Benchmark for LaNiSb (P63/mmc)

Lattice constant a
- calculated, DFT (r2SCAN): 4.398 Å
- calculated, DFT (PBEsol): 4.365 Å
- measured: 4.406 Å (X-ray powder diffraction)

Lattice constant c
- calculated, DFT (PBEsol): 8.332 Å
- calculated, DFT (r2SCAN): 8.535 Å
- measured: 8.396 Å (X-ray powder diffraction)